DFT results

AgCu6 (space group R-3m)
functional: DFT-LDA
V/N: 11.7 Å³/atom

PbSn4Se5 (space group I4/m)
functional: PET-OMat-S (machine-learned potential)
V/N: 28.3 Å³/atom

C6H12Se2 (space group P-1), at 2 GPa
functional: r2SCAN+D3(BJ)-ATM
V/N: 9.1 Å³/atom

Cd4PbTe5 (space group R-3m), at 3 GPa
functional: r²SCAN
V/N: 27.8 Å³/atom

SrHg2InBi (space group C2/m), +2% biaxial strain in the (010) plane
functional: BEEF-vdW
V/N: 32.6 Å³/atom

C4H11NO2Te (space group Pmn21), at 1.5 GPa
functional: r2SCAN+D3(BJ)
V/N: 8.1 Å³/atom

BeZnSnGeP4 (space group C2)
functional: r²SCAN
V/N: 19.9 Å³/atom

C18H8N4O2 (space group C2/m)
functional: rVV10
V/N: 9.6 Å³/atom
expt.: volume = 10.04 Å³/atom (296 K, diffraction)